hybrid DFT (HSE06) run on intermetallic Zr₄Mo [C2/m], lattice parameters set to Ta₄Mo values finished: computed band gap = 0.00 eV
DFT-PBEsol run on intermetallic Ta₆NiPt [Pm3̄] finished: computed band gap = 0.00 eV
hybrid DFT (HSE06) run on cadmium gallium selenide (CdGa₂Se₄) [P4̄2m] finished: computed band gap = 1.98 eV [experiment: CdGa2Se4 (I-4): band gap 2.47 eV (powder, 295 K, diffuse reflectance)]
r²SCAN50 run on beryllium magnesium selenide (BeMgSe₂) [P4̄m2] finished: computed band gap = 6.16 eV
hybrid DFT (HSE06) run on francium cadmium chloride (FrCdCl₃) [Pm3̄m], [110], [001] shear strain component = +2.25% finished: computed band gap = 3.09 eV
WC run on intermetallic YPt₂In [Fm3̄m] finished: computed band gap = 0.00 eV
PBE0 run on MgCu2SiS4 [I-42m] finished: computed band gap = 3.67 eV [experiment: MgCu2SiS4 (Pmn21): optical gap 3.2 eV (at an unstated temperature, by diffuse reflectance)]
hybrid DFT (HSE06) run on cesium tungsten bromide (CsWBr₆) [R3̄m], ε_biax = +4.5% in the (0001) plane, all other strains zero finished: computed band gap = 0.00 eV
PBEsol+DMFT run on W2IrNi [P4/mmm] finished: computed band gap = 0.00 eV
hybrid DFT (HSE06) run on Sc3In2N5 [C2/m] finished: computed band gap = 2.56 eV
TASK run on Cu₂GaBSe₄ [I4̄] finished: computed band gap = 1.72 eV
TPSSh run on α-PbO2-type GeO₂ [Pbcn], [010], [100] shear strain component = +3% finished: computed band gap = 3.31 eV [experiment: unstrained GeO2 (rutile, P42/mnm): band gap 4.68 eV (10 K, optical absorption)]
DFT-PBEsol run on Ga₄Se₂TeS₃ [P1] finished: computed band gap = 0.59 eV
HISS run on intermetallic CuAuAgIn [I4̄m2] finished: computed band gap = 0.00 eV
evGW0@r²SCAN run on yttrium scandium aluminum nitride (Y₂Sc₂AlN₅) [R3m], uniaxially strained by +2% along [11̄00] finished: computed band gap = 0.87 eV
DFT-PBEsol run on Sb₃GaN₄ [P3m1] finished: computed band gap = 0.00 eV
hybrid DFT (HSE06) run on indium aluminum phosphide (In₃Al₂P₅) [I4̄m2], (001)-plane biaxial strain: -2% finished: computed band gap = 2.09 eV [experiment: In3Al2P5 (alloy, P63mc): band gap 2.23 eV (nanostructure, 300 K, photoluminescence)]
DFT-PBEsol run on silver aluminum sulfide (AgAlS₂) [C2/c] (remark: doubtful: it relaxed to a cell whose proportions differ from the given one's by over 8%) finished: computed band gap = 1.66 eV [experiment: AgAlS2 (chalcopyrite, I-42d): band gap 3.13 eV]
hybrid DFT (HSE06) run on intermetallic TaAu₄ [I4/mmm] finished: computed band gap = 0.00 eV
DD-RSH-CAM run on CsAsS₂ [R3̄m] finished: computed band gap = 1.43 eV
B1WC run on beryllium cadmium telluride (BeCd₂Te₃) [Cmc2₁], lattice parameters set to BeHg₂Te₃ values finished: computed band gap = 2.23 eV
mBJ run on Ag2CO3 [P21/m], +1.5% biaxial strain in the (010) plane, other dimensions held finished: computed band gap = 1.87 eV [experiment: unstrained Ag2CO3 (monoclinic, P21/m): band gap 2.5 eV]
hybrid DFT (HSE06) run on tantalum vanadium nitride (Ta₂VN₃) [Cm] finished: computed band gap = 0.00 eV
hybrid DFT (HSE06) run on monoclinic BaCO₃, 8 GPa finished: computed band gap = 6.60 eV